Computed values

Within BEEF-vdW, triclinic FeNbVO$_6$ (P1) is found to have a largest spin moment on one atom of 3.583 μB.
Within MGGAC, orthorhombic CuGeO$_3$ (+0.5% biaxial strain in the (001) plane) (remark: not the ground state) is found to have a largest spin moment on one atom of 0.736 μB.
trigonal LiOsF$_6$ (P312) was studied in BLYP, where its largest spin moment on one atom equals 1.346 μB.
Within B1WC, orthorhombic MnSiO$_3$ (Pmma) (remark: not the ground state) is found to have a largest spin moment on one atom of 4.524 μB.
Within HSE06, rhombohedral VMoF$_6$ (R$\bar{3}$) (+0.75% uniaxial strain along [11-20]) is found to have a largest spin moment on one atom of 2.002 μB, an energy relative to the unstrained cell of 0.084 meV/atom and a uniaxial stress, positive in tension of 0.287 GPa.
Within r2SCAN+D3(BJ), Ca2VO3 (Immm) (+0.8% uniaxial strain along [010]) is found to have a largest spin moment on one atom of 2.321 μB, an energy relative to the unstrained cell of 0.669 meV/atom and a uniaxial stress, positive in tension of 2.186 GPa.
monoclinic K$_2$CuF$_2$Br$_2$ (C2/m) was studied in PBEsol+SOC, where its largest spin moment on one atom equals 0.592 μB and its largest orbital moment on one atom, in size equals 0.102 μB.
Within HSE12s, tetragonal MnFe$_2$Ni (I4/mmm) (+1% biaxial strain in the (001) plane) is found to have a largest spin moment on one atom of 4.133 μB.
wolframite-type NiMoO$_4$ (P2/c) (+2.4% uniaxial strain along [100]) was studied in HSE06 (remark: not the ground state), where its largest spin moment on one atom equals 1.752 μB, its energy relative to the unstrained cell equals 3.158 meV/atom and its uniaxial stress, positive in tension equals 4.031 GPa. Experimentally, unstrained NiMoO4 (C2/m) has an ordered moment of 1.62 μB (for Ni, 1.5 K, neutron powder diffraction).
Within PBE0, monoclinic CuCl$_3$ (C2/m) (remark: not the ground state) is found to have a largest spin moment on one atom of 0.828 μB.
Hg2MnZnS2Se2 (Cm) was studied in r²SCAN (remark: not the ground state), where its largest spin moment on one atom equals 4.414 μB and its energy of mixing from HgZnSSe and HgMnSSe in the Cm structure equals -6.214 meV/atom.
Within r²SCAN, NiSnF6 (R-3) (-2% uniaxial strain along [0001]) is found to have a largest spin moment on one atom of 1.772 μB, an energy relative to the unstrained cell of 0.991 meV/atom and a uniaxial stress, positive in tension of -1.197 GPa.
monoclinic LiMnO$_2$ (P2/c) was studied in LDA, where its largest spin moment on one atom equals 3.209 μB. When LiMnO2 (Pmmn) is measured, the ordered moment is 3.69 μB (for Mn, at 11 K, by neutron diffraction, on a powder).
Within HSE06, trigonal Ca$_3$FeNb$_2$O$_9$ (P$\bar{3}$m1) is found to have a largest spin moment on one atom of 3.723 μB.
Within r2SCAN+rVV10, triclinic MnSnF$_6$ (P$\bar{1}$) (remark: not the ground state; doubtful: it relaxed to a cell whose proportions differ from the given one's by over 8%) is found to have a largest spin moment on one atom of 4.425 μB.
A-Gd$_2$O$_3$ was studied in r²SCAN, where its largest spin moment on one atom equals 6.906 μB.